PBEsol gives α-CTa2 an elastic stiffness constant C13 of 150.2 GPa, an elastic stiffness constant C33 of 524.0 GPa, an elastic stiffness constant C44 of 137.8 GPa, a νH of 0.268, a speed of sound (longitudinal, polycrystalline) of 5.577 km/s and a S-wave velocity of the polycrystalline material of 3.140 km/s. PBEsol predicts that AlH3 (R-3c) (at 10 GPa) has an elastic stiffness constant C13 of 47.94 GPa, an elastic stiffness constant C33 of 177.6 GPa, an elastic stiffness constant C44 of 78.20 GPa, a νH of 0.181, a speed of sound (longitudinal, polycrystalline) of 9.586 km/s and a S-wave velocity of the polycrystalline material of 5.983 km/s. PBEsol gives Al3Cu (P4/mmm) an elastic stiffness constant C13 of 50.84 GPa, an elastic stiffness constant C33 of 183.9 GPa, an elastic stiffness constant C44 of 46.12 GPa, a νH of 0.272, a speed of sound (longitudinal, polycrystalline) of 6.436 km/s and a S-wave velocity of the polycrystalline material of 3.603 km/s. PBEsol predicts that rutile GeO2 (P42/mnm) (at 12 GPa) has an elastic stiffness constant C13 of 209.5 GPa, an elastic stiffness constant C33 of 602.3 GPa, an elastic stiffness constant C44 of 160.7 GPa and a νH of 0.299. Experiment gives GeO2 (P42/mnm) at ambient pressure a C13 of 187.4 GPa (single crystal, ultrasonics) and a C33 of 599.4 GPa (single crystal, ultrasonics). Experiment gives GeO2 (rutile structure, P42/mnm) at ambient pressure a C44 of 161.5 GPa (298 K). Experiment gives GeO2 (tetragonal, P42/mnm) at ambient pressure a Poisson's ratio of 0.26. PBEsol gives B2TaTi (P4/mmm) (fixed TiTaC2 cell) an elastic stiffness constant C13 of 122.7 GPa, an elastic stiffness constant C33 of 756.5 GPa, an elastic stiffness constant C44 of 112.5 GPa, a direction-averaged Drude plasma frequency of 6.752 eV, an ab-plane unscreened plasma frequency of 6.687 eV and an unscreened plasma frequency along c of 6.881 eV. PBE+D3(BJ) gives ordered Ge0.5Si0.5C (P-6m2) an elastic stiffness constant C13 of 0.24 GPa, an elastic stiffness constant C33 of 33.05 GPa, an elastic stiffness constant C44 of 9.00 GPa and a νH of 0.243. PBEsol gives NiTe (P63/mmc) (on the lattice of PdTe) an elastic stiffness constant C13 of 21.97 GPa, an elastic stiffness constant C33 of 73.23 GPa, an elastic stiffness constant C44 of 8.16 GPa, a maximum site-projected spin moment of 0.000 μB, a νH of 0.364 and a speed of sound (longitudinal, polycrystalline) of 2.913 km/s. PBEsol predicts that hcp Cd has an elastic stiffness constant C13 of 36.41 GPa, an elastic stiffness constant C33 of 48.77 GPa, an elastic stiffness constant C44 of 12.07 GPa, a νH of 0.333, a speed of sound (longitudinal, polycrystalline) of 3.060 km/s and a S-wave velocity of the polycrystalline material of 1.532 km/s. As measured, it has a C13 of 40.6 GPa (hcp, single crystal), a C33 of 51.4 GPa (single crystal, 298 K), a C44 of 18.5 GPa (hexagonal, single crystal, 293 K, isothermal), a Poisson's ratio of 0.3 (hexagonal, polycrystal), a longitudinal speed of sound of 2780 m/s (293 K) and a transverse speed of sound of 1.5 km/s (293 K, isotropic solid). PBEsol gives ordered In0.5Al0.5P (P3m1) ((0001) biaxial strain, ε = -3%) an elastic stiffness constant C13 of 51.91 GPa, an elastic stiffness constant C33 of 176.1 GPa, an elastic stiffness constant C44 of 28.08 GPa, an elastic strain energy of 21.79 meV atom⁻¹, an avg. in-plane stress (+ = tension) of -5.230 GPa and a νH of 0.319. PBEsol gives ordered In0.5Al0.5N (R3m) ((0001) biaxial strain, ε = -1.5%) an elastic stiffness constant C13 of 96.97 GPa, an elastic stiffness constant C33 of 372.4 GPa, an elastic stiffness constant C44 of 58.26 GPa, an elastic strain energy of 6.308 meV atom⁻¹, an avg. in-plane stress (+ = tension) of -5.269 GPa and a νH of 0.313. PBEsol gives AgCu2Pt (I-4m2) an elastic stiffness constant C13 of 159.4 GPa, an elastic stiffness constant C33 of 227.2 GPa, an elastic stiffness constant C44 of 63.33 GPa, a direction-averaged Drude plasma frequency of 6.563 eV, an ab-plane unscreened plasma frequency of 6.552 eV and an unscreened plasma frequency along c of 6.586 eV. PBEsol predicts that calcite BLuO3 has an elastic stiffness constant C13 of 111.2 GPa, an elastic stiffness constant C33 of 171.7 GPa, an elastic stiffness constant C44 of 69.28 GPa, a νH of 0.314, a speed of sound (longitudinal, polycrystalline) of 5.939 km/s and a S-wave velocity of the polycrystalline material of 3.093 km/s. PBEsol predicts that nickeline (AsNi) (P63/mmc) (at a pressure of 8 GPa) has an elastic stiffness constant C13 of 142.3 GPa, an elastic stiffness constant C33 of 291.2 GPa, an elastic stiffness constant C44 of 81.54 GPa, a νH of 0.359, a speed of sound (longitudinal, polycrystalline) of 5.687 km/s and a S-wave velocity of the polycrystalline material of 2.664 km/s. PBEsol predicts that InN3Sc2 (P-3m1) has an elastic stiffness constant C13 of 101.7 GPa, an elastic stiffness constant C33 of 385.6 GPa, an elastic stiffness constant C44 of 101.6 GPa, a νH of 0.245, a speed of sound (longitudinal, polycrystalline) of 7.911 km/s and a S-wave velocity of the polycrystalline material of 4.600 km/s. PBEsol gives D022 Al3Ti an elastic stiffness constant C13 of 48.67 GPa, an elastic stiffness constant C33 of 226.9 GPa, an elastic stiffness constant C44 of 97.96 GPa, a νH of 0.176, a speed of sound (longitudinal, polycrystalline) of 8.260 km/s and a S-wave velocity of the polycrystalline material of 5.178 km/s. In the lab, Al3Ti (I4/mmm) shows a C13 of 45.5 GPa (tetragonal, single crystal), a C33 of 217.5 GPa (tetragonal, single crystal), a C44 of 92 GPa (tetragonal, single crystal) and a Poisson's ratio of 0.196 (ultrasonic pulse echo). PBEsol gives CuIr (P-6m2) an elastic stiffness constant C13 of 158.1 GPa, an elastic stiffness constant C33 of 400.0 GPa, an elastic stiffness constant C44 of 62.85 GPa, a direction-averaged Drude plasma frequency of 6.024 eV, an ab-plane unscreened plasma frequency of 6.675 eV and an unscreened plasma frequency along c of 4.446 eV.